Calculated properties

PBE+U gives tetragonal Li2MnGeO5 (P4/nmm) a maximum spin magnetic moment on a single atom of 2.970 μ_B.
MEAM (force field) gives hexagonal TiN (P6_3/mmc) (+2% uniaxial strain along [11-20]) a ΔE vs. the undeformed cell of 7.618 meV atom⁻¹ and an axial stress under uniaxial loading (tensile positive) of 12.28 GPa.
PET-OMat-S+D3(BJ) (machine-learned potential) predicts that tetragonal BaSnF4 (P4/nmm) (+2% uniaxial strain along [110]) has a ΔE vs. the undeformed cell of 0.804 meV atom⁻¹ and an axial stress under uniaxial loading (tensile positive) of 0.743 GPa.
LDA predicts that 33R-SiC (-1% uniaxial strain along [1-100]) has a hole eff. mass (directional harmonic avg.) of 0.701 m_0, a ΔE vs. the undeformed cell of 1.551 meV atom⁻¹ and an axial stress under uniaxial loading (tensile positive) of -4.816 GPa. In experiments on SiC (6H, P63mc), the hole mass is 1 m_e (p-type, Hall measurements).
r²SCAN predicts that hexagonal ordered Hf0.5Zr0.5N (P-6m2) has a DOS within ~0.2 eV of EF of 0.256 states/eV per atom.
WC predicts that alpha-GeTe (R3m) (+1.5% biaxial strain in the (0001) plane) has a ΔE vs. the undeformed cell of 3.720 meV atom⁻¹ and a direction-averaged in-plane stress σip (positive for tension) of 1.414 GPa.
GGA-PBE gives trigonal Pb2Sc2Se5 (P3m1) (P3m1 order with 29% unlike pairs) a DOS within ~0.4 eV of EF of 0.363 states/eV per atom.
LDA gives trigonal AgGaO2 (P3m1) a mean magnitude of the group velocity on the Fermi surface of 1.351 10⁵ m/s.
GGA-PBE gives trigonal InGa2Al3Sb6 (P31m) an elastic tensor component C33 of 97.56 GPa, an elastic tensor component C44 of 21.42 GPa, a polycrystalline Poisson's ratio ν (Hill average) of 0.255, a calculated Vickers hardness (empirical relation) of 4.024 GPa, a polycrystalline P-wave velocity of 4.134 km/s and a transverse elastic wave velocity in the polycrystal of 2.370 km/s.
r²SCAN+D3(BJ)-ATM gives rhombohedral BaAl2HfO6 (R32) a hole eff. mass (directional harmonic avg.) of 1.076 m_0.
GGA-PBEsol predicts that monoclinic TaVNb2O10 (Cm) (at 10 GPa) has an atomic volume of 11.5 Å^3/atom.
SevenNet-l3i5 (machine-learned potential) predicts that cubic ordered Sr0.5Ca0.5Hf0.5Zr0.5O3 (F-43m) has an atomic volume of 14.3 Å^3/atom.
GGA-PBE predicts that Cr3MnSi4 (R3) has a calculated band-gap energy of 0.00 eV.
GGA-PBE predicts that YIn2Ga9N12 (P1) (-1.5% biaxial strain in the (010) plane) has a ΔE vs. the undeformed cell of 5.169 meV atom⁻¹ and a direction-averaged in-plane stress σip (positive for tension) of -4.321 GPa.
RPBE gives zinc-blende InAs (F-43m) (remark: without LO-TO splitting) a top zone-centre optical mode of 192 1/cm. In experiments on it, the highest zone-centre phonon is 218.7 cm⁻¹ (zinc blende, 300 K, micro-Raman backscattering).
GGA-PBEsol gives wurtzite AlSb (-1.5% biaxial strain in the (10-10) plane) a ΔE vs. the undeformed cell of 4.599 meV atom⁻¹ and a direction-averaged in-plane stress σip (positive for tension) of -1.669 GPa.
HSEsol gives orthorhombic AlVO4 (Cmmm) (on the lattice of GaVO4) a calculated band-gap energy of 1.54 eV.
GGA-PBE gives cubic CsKPtF6 (F-43m) a calculated band-gap energy of 2.66 eV.
r²SCAN predicts that orthorhombic PbSrHfSnO6 (Pmmm) (remark: doubtful) has a hole eff. mass (directional harmonic avg.) of 0.632 m_0.
revTPSS predicts that trigonal WSeTe (P-3m1) (P-3m1 order with 25% unlike pairs) (remark: doubtful: it includes the strain energy of another functional's geometry) has an energy relative to the P63mc ordering of 4.218 meV atom⁻¹.
GGA-PBEsol gives a nanosheet of BiSb3Te6 (+1.5% biaxial strain in its plane) an EA of 4.57 eV.
GGA-PBE predicts that hexagonal V6CoCu (P-6m2) has a DOS within ~0.2 eV of EF of 1.521 states/eV per atom, a spin polarization near the Fermi level of 3.25 % and a maximum spin magnetic moment on a single atom of 0.586 μ_B.
GGA-PBEsol predicts that AlBNP (P3m1) has a Voigt–Reuss–Hill shear modulus of 114.8 GPa, a Young's modulus (Voigt–Reuss–Hill average) of 281.5 GPa, an elastic tensor component C11 of 369.5 GPa, an elastic tensor component C12 of 85.23 GPa and an elastic tensor component C13 of 60.30 GPa.
GGA-PBE predicts that Mn2NiO3 (P-3m1) has a net spin moment of 0.00 μ_B/atom.